First-principles data

According to r²SCAN+rVV10, GaVI$_2$Br (Cmcm, No. 63) has a vertical energy gap from the conduction band edge to the next band up of 0.72 eV, a minimum VB1–VB2 splitting over states near the VBM of 0.01 eV, a hole effective mass in the lightest direction of 4.95 m_e, a maximum eigenvalue of the hole effective-mass tensor of 8.64 m_e, a splitting between the spin-up and spin-down valence band maxima of 0.00 eV and a splitting between the top two valence bands at the VBM of 0.09 eV.
At the r2SCAN level, the (10$\bar{1}$1) facet of CaAl$_3$ (R$\bar{3}$m, No. 166) shows a surface formation energy of 0.89 J m⁻².
According to band alignment in G0W0 (on r²SCAN's bands), the (0001) facet of K$_2$SrO$_2$ (P$\bar{3}$m1, No. 164) has an E$_{vac}$ − E$_{VBM}$ (G0W0, lowest-energy surface) of 2.74 eV and an EA (G0W0) of -1.16 eV.
According to r2SCAN, Rb2PaTaO6 (#194) has a magnetic moment of 0.00 μB per atom.
At the r2SCAN level, WAl$_6$ (Cmcm, No. 63) (elements: metals) shows a minimum swap energy ΔE$_{swap}$ over pairs of unlike atoms of 0.76 eV.
At the r2SCAN level, the (211) facet of LaMoB$_4$ (Pbam, No. 55) shows a surface formation energy of 2.19 J m⁻².
According to r2SCAN, Ti$_8$Co$_{15}$Si$_8$ (F$\bar{4}$3m, No. 216) has a density ρ of 6.75 g/cm3, an energy above the convex hull of competing phases of 16 meV/atom, an energy of cohesion of 5.36 eV atom⁻¹ and a DOS(E$_F$) of 0.29 per eV per atom.
At the r2SCAN level, Co$_2$NiPt$_3$ (P$\bar{3}$m1, No. 164) shows a shear modulus μ of 93 GPa and an elastic modulus of 245 GPa.
In experiments on Ga0.5Al1.5O3 (alloy, R-3c), the band gap is 7.88 eV (film, XPS energy-loss onset). According to r2SCAN, ordered Ga$_{0.5}$Al$_{1.5}$O$_3$ (R$\bar{3}$, No. 148) has a calculated bandgap of 5.83 eV.
As measured, Mn3GaC (Pm-3m) has a saturation moment per atom of 0.6622 μB (powder, in a saturating field, 4.2 K, high-field magnetisation). According to r2SCAN, Mn$_3$GaC (Cmcm, No. 63) has a magnetic moment of 1.68 μB per atom.
According to r2SCAN, the (100) facet of LaLu(BO$_3$)$_2$ (P2$_1$/m, No. 11) (remark: perhaps lowered by a distortion) has a surface formation energy of 0.75 J m⁻².
At the r2SCAN level, Tm$_6$YP$_3$S$_6$ (P$\bar{3}$1m, No. 162) (remark: 4f levels left out) shows a calculated electronic band gap E$_g$ with SOC included of 0.73 eV.